compound; symmetry; system; experimental value; theory; remark; result
ordered W0.5Mo0.5O3; P4/n, no. 85; under uniaxial strain of -0.75% in the [100] direction; -; HSE06@PBE; -; calculated E_gap 2.26 eV
wurtzite GaSb; P63mc; -; -; DFT (PBE); -; V/N 30.0 Å³/atom
Ag2HfO6W; C2, no. 5; -; -; PET-OMat-S (machine-learned potential); without LO-TO splitting; highest phonon wavenumber at q = 0 (without LO–TO splitting) 758 1/cm
C3Si5; Cm, no. 8; -; -; DFT (PBE); -; density of states N(E) averaged over approximately E_F ± 0.2 eV 0.111 states/eV per atom
tausonite (O3SrTi); -; starting from the Pm-3m structure; bulk modulus 174.2 GPa (cubic perovskite, calculated from measured elastic constants); MACE-MPA-0 (machine-learned potential); -; compression modulus 174 GPa
Sc4Te3; R-3m; -; -; DFT (PBEsol); -; V/N 25.0 Å³/atom
HfO6Pb2Zr; Pmm2, no. 25; -; -; DFT (PBEsol); -; wavenumber of the lowest-lying optical phonon at the Brillouin zone centre (negative if imaginary) -56.78 1/cm
Ge3N4; P31c, no. 159; under biaxial strain of +2% in the (0001) plane; -; HSE06@PBE; -; calculated lowest direct bandgap 3.237 eV
K2LiVS4; Fddd; -1% biaxial strain in the (001) plane; -; DFT (PBEsol); -; "harmonic mean of the directional hole effective masses 1.740 mₑ; strain energy 0.873 meV atom⁻¹; average in-plane stress (σ_xx + σ_yy)/2 (tensile > 0) -0.401 GPa"
LuMn3B4O12; R32; -; -; r2SCAN meta-GGA; -; magnetization M 0.60 Bohr magnetons per atom
H5Mn4; P-42m, no. 111; -; -; TPSS; doubtful: it includes the strain energy of another functional's geometry; formation energy per atom 0.07 eV per atom
FeSb2Sc3Y3; Amm2, no. 38; under uniaxial strain of +1% in the [010] direction; -; LAK; -; density of states N(E) averaged over approximately E_F ± 0.2 eV 0.885 states/eV per atom
Cd6S5Se; Cm, no. 8; -; -; GLLB-SC; -; harmonic mean of the directional hole effective masses 0.397 mₑ
CoFeNiPd; Pmm2, no. 25; -; -; MACE-MPA-0 (machine-learned potential); -; compression modulus 180 GPa
O4VW; Cmmm, no. 65; -; -; DFT (PBE); -; V/N 10.9 Å³/atom
wurtzite AsGa; P6_3mc, no. 186; under uniaxial strain of +3.6% in the [11-20] direction; -; GFN1-xTB (tight binding); -; "strain energy 7.140 meV atom⁻¹; stress along the uniaxial loading direction (positive for tension) 2.573 GPa"
ordered Mg0.25Zn0.75O; Pm, no. 6; -; Mg0.25Zn0.75O (alloy, wurtzite, P63mc): band gap 3.8 eV (film, 300 K, optical absorption); r2SCAN meta-GGA; -; calculated E_gap 1.79 eV
GeMoSi5Ta2; Cm, no. 8; -; -; DFT-LDA; -; density of states N(E) averaged over approximately E_F ± 0.2 eV 0.240 states/eV per atom
ordered Ge1.5Si1.5N4; C2, no. 5; biaxially strained by +2% in the (010) plane, cell otherwise fixed; -; PBE0@PBE; -; calculated E_gap 4.73 eV
Ba2CaH8Sn; P4mm, no. 99; -; -; PET-OMat-S (machine-learned potential); doubtful: it includes the strain energy of another functional's geometry; formation energy per atom -0.29 eV per atom
TiO2; Pca21; at 7.5 GPa; TiO2 (P42/mnm) at ambient pressure: volume 10.39 Å³/atom (300 K, diffraction); DFT-LDA; -; V/N 8.7 Å³/atom
PbSnTe2; P4/mmm; -; -; DFT-LDA; -; V/N 31.3 Å³/atom
C; Fd-3m, no. 227; under biaxial strain of +0.5% in the (001) plane; unstrained C (diamond, Fd-3m): band gap 5.47 eV (300 K); GW (G₀W₀@PBE); -; calculated E_gap 5.40 eV
AlLa2O6Ru; P4/mmm, no. 123; at 4 GPa; -; DFT (PBE); -; V/N 11.6 Å³/atom
Ni7Si4; P-6m2, no. 187; -; -; DFT (PBE); -; density of states N(E) averaged over approximately E_F ± 0.4 eV 0.479 states/eV per atom
Hf3S2Se2Te2; -; isolated sheet, biaxial in-plane strain ε = +0.5%; -; DFT (PBEsol); -; "mean nearest-neighbour distance 2.614 Å; geometric thickness (center to center of the outermost atoms) 3.841 Å; shortest Te–neighbor distance in the first coordination shell 2.867 Å; maximum first-shell bond length around tellurium 2.889 Å"
β-N4Si3; -; under biaxial strain of +0.8% in the (11-20) plane; -; PET-OMAD-S (machine-learned potential); -; "strain energy 1.844 meV atom⁻¹; average in-plane stress (σ_xx + σ_yy)/2 (tensile > 0) 3.502 GPa"
MoS4Ta; -; isolated sheet; -; r2SCAN meta-GGA; -; density of states N(E) averaged over approximately E_F ± 0.2 eV 0.404 states/eV per atom
Sn3CdO4; Cm; -; -; rev-vdW-DF2; -; conduction-band effective mass 0.36 mₑ
C3NTa2W2; Fmm2, no. 42; under biaxial strain of -1.5% in the (001) plane; -; PET-MAD-S 1.6 (machine-learned potential); -; "strain energy 9.476 meV atom⁻¹; average in-plane stress (σ_xx + σ_yy)/2 (tensile > 0) -9.678 GPa"
Ga2LaO6Y; R32, no. 155; -; -; HSEsol; -; calculated E_gap 5.61 eV
beta-GaS; P63/mmc; started as P63/mmc; smallest direct gap 3.05 eV (hexagonal); HSE06@PBE; -; calculated lowest direct bandgap 2.685 eV